Calculated properties

| Compound | Space group | Functional | Mean atomic volume [Å3/atom] | expt. |
|---|---|---|---|---|
| η-carbide Nb$_{3}$Cr$_{3}$C | - | r²SCAN | 14 | - |
| stephanite (Ag$_{5}$SbS$_{4}$) | - | r²SCAN | 21 | volume = 20.80 Å³/atom (diffraction) |
| RbCoF3 | Pm-3m | r2SCAN+U | 14 | - |
| W$_{3}$P | I$\bar{4}$2m | r²SCAN | 15 | - |
| α-SbO$_{2}$ | - | r²SCAN | 13 | volume = 12.83 Å³/atom (diffraction) |
| Nb4Co5As5 | I-4 | r²SCAN | 16 | - |
| Ge$_{5}$Te$_{6}$ | R$\bar{3}$m | r2SCAN+rVV10 | 27 | - |
| AgZn$_{2}$AlO$_{4}$ | I$\bar{4}$2m | r²SCAN | 12 | - |
| Bi$_{4}$Se$_{3}$S$_{3}$ | Pmc2$_{1}$ | r2SCAN+rVV10 | 27 | - |
| Cu$_{6}$TaVS$_{8}$ | P$\bar{4}$m2 | r²SCAN | 20 | - |
| CoCrO$_{4}$ | Cmcm | r2SCAN+U | 12 | volume = 11.92 Å³/atom (diffraction) |
| MgInAlSe$_{4}$ | I$\bar{4}$ | r2SCAN+rVV10 | 27 | - |
| ScAlF$_{6}$ | Fm$\bar{3}$m | r²SCAN | 14 | - |
| Ga$_{2}$Al$_{2}$GeO$_{8}$ | C2/m | r²SCAN | 10 | - |
| LaGdO$_{3}$ | Pnma | r²SCAN | 16 | - |
| ZnCrTeO6 | P-31c | r²SCAN | 11 | - |
| AgIn(SeO4)2 | C2/m | r²SCAN | 15 | - |
| Mo3S4 | R-3 | r²SCAN | 19 | volume = 18.99 Å³/atom (diffraction) |
| perovskite KCuF$_{3}$ | I4/mcm | r²SCAN | 13 | volume = 13.48 Å³/atom (diffraction) |
| AlCr4Se8 | F-43m | r²SCAN | 22 | - |
| CdZnSeS | R3m | r²SCAN | 24 | - |
| CoPd$_{2}$Te$_{2}$ | Ibam | r²SCAN | 18 | - |
| AgSe2O5 | C2/c | r2SCAN+rVV10 | 15 | - |
| SrLaVO$_{4}$ | I4mm | r2SCAN+U | 14 | - |
| HfNi$_{4}$P$_{2}$ | P4$_{2}$/mnm | r²SCAN | 12 | - |
| Ca$_{4}$Nb$_{2}$O$_{9}$ | P2$_{1}$/c | r²SCAN | 13 | - |
| orthorhombic SmCrO$_{3}$ | - | r2SCAN+U | 11 | SmCrO3 (Pm-3m): volume = 11.50 Å³/atom (diffraction) |
| Mg2Ni3O8 | C2/m | r2SCAN+U | 10 | - |
| Cs$_{2}$NiP$_{2}$S$_{6}$ | P2$_{1}$/c | r2SCAN+rVV10 | 26 | volume = 26.35 Å³/atom (diffraction) |
| pyrite PtP$_{2}$ | - | r²SCAN | 16 | volume = 15.40 Å³/atom (diffraction) |
| Hg$_{5}$TeS$_{4}$ | P3m1 | r2SCAN+rVV10 | 27 | - |
| pyrite-type PtO$_{2}$ | - | r²SCAN | 10 | - |